Sr2IrRhN2 (space group Pmmm)
functional: vdW-DF
remark: without LO-TO splitting
highest Γ-point phonon frequency: 818 cm⁻¹

LiNa2CuO2 (space group I4/mmm)
functional: PET-MAD-S 1.6+D3(BJ) (machine-learned potential)
Voigt–Reuss–Hill shear modulus: 31.21 GPa
VRH Young's modulus: 78.92 GPa
polycrystalline Poisson's ratio ν (Hill average): 0.264
speed of sound (longitudinal, polycrystalline): 5.649 km s⁻¹
S-wave velocity of the polycrystalline material: 3.196 km s⁻¹
Debye temperature Θ_D from the average sound velocity: 445.0 K

Ag2MgHgF6 (space group R-3)
functional: r2SCAN
V/N: 13.7 A^3/atom

ZrPtIn (space group F-43m)
functional: LDA
bulk modulus K: 145 GPa

strontium orthosilicate (space group I4/mmm)
functional: r2SCAN
remark: without LO-TO splitting
highest Γ-point phonon frequency: 622 cm⁻¹

TlGa4AlSb6 (space group P3m1)
functional: PBEsol
heat of formation: -0.05 eV per atom

CaAgP (space group P63/mmc)
functional: r2SCAN
V/N: 20.8 A^3/atom
experimental value: CaAgP (P-62m): volume = 19.93 Å³/atom (diffraction)

Y3ZnIn2 (space group P4/mmm)
functional: r2SCAN
D(E) averaged from about 0.4 eV below to about 0.4 eV above E_F: 0.543 states/eV per atom
highest zone-center phonon frequency of the computed cell: 189.4 cm⁻¹

Mn4Zn3GaGe4 (space group Amm2)
functional: PBEsol
min. optical phonon freq. at Γ (imag. as negative): 90.07 cm⁻¹

Mg4SeTe3 (space group Cmmm)
functional: mBEEF
V/N: 24.5 A^3/atom

Pb3SrO4 (space group Pm-3m)
functional: HSE03
V/N: 17.6 A^3/atom

Mg2BrI3 (space group Pm), +1.5% uniaxial strain along [010]
functional: HSE06+D3
d_max from Mg to its first coordination shell: 2.924 Å
average transverse strain: -0.393 %

Sn7GeAs8Se8 (space group P2), at 2 GPa
functional: PET-OMat-S+D3(BJ) (machine-learned potential)
remark: without LO-TO splitting
highest Γ-point phonon frequency: 281 cm⁻¹

SiP (space group R-3m), +1% biaxial strain in the (0001) plane
functional: BLYP+D3
computed minimum direct energy gap: 1.511 eV
experimental value: unstrained SiP (Cmc21): band gap = 1.71 eV

Ni3PdSi8 (space group Pm-3m)
functional: PBEsol
heat of formation: -0.40 eV per atom

KNaAg2Se2 (space group P-3m1)
functional: HSE06
computed minimum direct energy gap: 0.916 eV